DFT results

DFT (r2SCAN) run on Co₅Fe₉Mn₂ (P4/mmm), neutral vacancy on the manganese sublattice (site 2 of 2), 32 atoms per supercell finished: electronic DOS in a window of about ±0.4 eV centered on the Fermi energy = 0.493 states/eV per atom, spin polarisation of the electronic states near the Fermi level = -41.83 %, total spin moment per cell = 77.56 Bohr magnetons, largest local spin magnetic moment μ_spin = 3.319 Bohr magnetons
DFT (r2SCAN) run on GeSb₂SeTe₃ (Pm), phosphorus substitutional on selenium (3-fold site), 1 in every 4 substituted (remark: doubtful: it includes the strain energy of another functional's geometry) finished: energy of substitution = 1.25 eV
optPBE-vdW run on Pd₂RuTa (P4/mmm), nickel substitutional on ruthenium, 1 in every 8 substituted (remark: doubtful: it includes the strain energy of another functional's geometry) finished: energy of substitution = -0.35 eV
r²SCAN+rVV10 run on rhombohedral BiFeO3 (R3c), Rh substituting for Bi, 1 in 8 finished: total spin moment per cell = 0.000 Bohr magnetons, largest local spin magnetic moment μ_spin = 3.878 Bohr magnetons
DFT (PBEsol) run on Rh3GeBi2 (Cmc21) finished: lowest q = 0 optical phonon frequency ν_opt (minus sign if imaginary) = 60.43 cm^-1
DFT (PBEsol) run on rhombohedral perovskite potassium niobate, lead substitutional on potassium, 1 in every 7 substituted finished: energy of substitution = 2.03 eV
GAM run on Ga₅InTe₄S₂ (Cm) (remark: doubtful) finished: average ε∞ = 8.298, zero-frequency electronic refractive index (directional average) = 2.881
MS-PBEl run on RuTiSrBaO₆ (F-43m) finished: E_f = -2.44 eV atom⁻¹
hybrid DFT (HSE06) run on YAG garnet, scandium substitutional on yttrium, 1 in every 12 substituted finished: calculated maximum gap around the Fermi energy = 6.162 eV, calculated HOMO-LUMO energy gap ΔEHL = 6.162 eV [experiment: undoped Y3Al5O12 (Ia-3d): band gap 8.0 eV]
hybrid DFT (HSE06) run on Cu₃FeSb₄Te₄ (Pm) (remark: not the ground state; doubtful) finished: calculated electronic band gap = 0.36 eV
vdW-DF3-opt2 run on Sc2ZrPd (P4/mmm), neutral Pd-on-Zr antisite, 32-atom cell, from the pure elements (remark: doubtful: it includes the strain energy of another functional's geometry) finished: formation energy E_f = -0.95 eV
hybrid DFT (HSE06) run on Cs2PdSb2 (Cmcm), (010) surface, 7.5 Å film finished: ionization potential (IP) = 2.57 eV